First-principles data

r2SCAN+D4 gives MgCd5Te6 (P-4m2) a calculated maximum gap around the Fermi energy of 1.449 eV and a calculated energy of the lowest unoccupied state relative to the highest occupied state of 1.449 eV.

When AgAlO2 (Pna21) is measured, the band gap is 2.95 eV (powder). r2SCANh predicts that AgAlO2 (Pna21) has a calculated maximum gap around the Fermi energy of 2.116 eV and a calculated energy of the lowest unoccupied state relative to the highest occupied state of 2.116 eV.

HSE06+D3(BJ) gives neutral S(Se) (site 5 of 7) in trigonal ordered InSe0.875S0.125 (P3m1) (48-atom cell) a calculated maximum gap around the Fermi energy of 1.169 eV and a calculated energy of the lowest unoccupied state relative to the highest occupied state of 1.169 eV.

LMBJ gives a neutral Si-on-Ge antisite in Zn2GeSiN4 (I-42m) (40-atom cell) a calculated maximum gap around the Fermi energy of 2.897 eV and a calculated energy of the lowest unoccupied state relative to the highest occupied state of 2.897 eV.

GGA-PBEsol gives a neutral Cd vacancy (next to 3 S and 1 Se) in Cd3Zn2SSe4 (Cm) (30-atom cell) (remark: doubtful: the moment doesn't fit the electron count, so bands are partly filled on this k-mesh) a calculated maximum gap around the Fermi energy of 0.783 eV and a calculated energy of the lowest unoccupied state relative to the highest occupied state of 0.000 eV.

r²SCAN gives monoclinic KScTi2O6 (C2/c) a calculated maximum gap around the Fermi energy of 3.831 eV and a calculated energy of the lowest unoccupied state relative to the highest occupied state of 3.831 eV.

HSE gives Se(S) (site 3 of 3) in monoclinic ordered AgTe0.5S1.5 (Cc) (16.7% Se) a calculated maximum gap around the Fermi energy of 2.375 eV and a calculated energy of the lowest unoccupied state relative to the highest occupied state of 2.375 eV.

r2SCAN+SOC gives Sr(Ba) in Ruddlesden-Popper Ba2SnO4 (I4/mmm) (1 in 10) a calculated maximum gap around the Fermi energy of 3.465 eV and a calculated energy of the lowest unoccupied state relative to the highest occupied state of 3.465 eV.

HSE predicts that orthorhombic ordered ZnS0.75Se0.25 (Pmc21) has a calculated maximum gap around the Fermi energy of 2.976 eV and a calculated energy of the lowest unoccupied state relative to the highest occupied state of 2.976 eV.

LDA gives a neutral Sc vacancy in ScBi3O6 (P21/c) (40-atom cell) a calculated maximum gap around the Fermi energy of 1.034 eV and a calculated energy of the lowest unoccupied state relative to the highest occupied state of 0.037 eV.

HSE predicts that Al(Zn) (site 1 of 2) in monoclinic ordered Cd0.2Hg0.4Zn0.4Se (Cm) (1 in 6) has a calculated maximum gap around the Fermi energy of 0.449 eV and a calculated energy of the lowest unoccupied state relative to the highest occupied state of 0.000 eV.

CAM-B3LYP predicts that Nb substituting for Mg in MgAl2O4 (Cmcm) (1 in 10) (remark: doubtful) has a calculated maximum gap around the Fermi energy of 4.976 eV.

r²SCAN predicts that triclinic Li6Nb2O7 (P-1) has a calculated maximum gap around the Fermi energy of 2.294 eV and a calculated energy of the lowest unoccupied state relative to the highest occupied state of 0.438 eV.

LAK gives orthorhombic LaTaO4 a calculated maximum gap around the Fermi energy of 4.109 eV and a calculated energy of the lowest unoccupied state relative to the highest occupied state of 4.109 eV.

LAK gives Hf3TiO8 (P-43m) a calculated maximum gap around the Fermi energy of 4.155 eV and a calculated energy of the lowest unoccupied state relative to the highest occupied state of 4.155 eV.

Experimentally, Cu3PSe4 (Pmn21) has a band gap of 1.35 eV (optical band gap). r2SCAN+D3(BJ) predicts that enargite-type Cu3PSe4 has a calculated maximum gap around the Fermi energy of 0.337 eV and a calculated energy of the lowest unoccupied state relative to the highest occupied state of 0.337 eV.